PBE gives Mo3Ti2ZrN6 in P3m1 a density of 7.541 g/cm³, a mean distance to the nearest neighbour of 2.149 Å, a lattice constant a of 3.038 Å, a lattice constant c of 15.40 Å and a mean distance from the Zr site to its 6 nearest neighbours of 2.255 Å.
When PtS (P42/mmc) is measured, the volume is 18.36 Å³/atom (diffraction). r2SCAN gives PtS in P42/m a volume of 17 Å³ per atom.
vdW-DF-cx gives GaAlIn2As3Sb in Amm2 (Amm2 site ordering, fraction of unlike pairs = 50%) (remark: doubtful: it includes the strain energy of another functional's geometry) a formation energy of -0.2 eV per atom.
PET-MAD-S 1.6 (machine-learned potential) predicts that Ga3P2N in Cc (+2% [100] uniaxial strain) has an energy relative to the unstrained cell of 3.675 meV/atom and a uniaxial stress, positive in tension of 3.436 GPa.
LDA gives Hf3Ge3Si6N16 in P1 an electron effective mass of 0.53 electron masses.
PET-OMat-S+D3(BJ) (machine-learned potential) gives NbTaP2 in Imm2 (ε_biax = +2% in the (100) plane) a lowest optical phonon at the zone centre (negative if imaginary) of 159.3 cm⁻¹.
GFN1-xTB (tight binding) gives Si7C6Ge in R3m (pressurized to 4 GPa) a volume of 13 Å³ per atom.
PBEsol predicts that Cd4SnSiO8 in I-4 (+1.5% uniaxial strain along [001]) has a calculated smallest direct gap of 0.963 eV.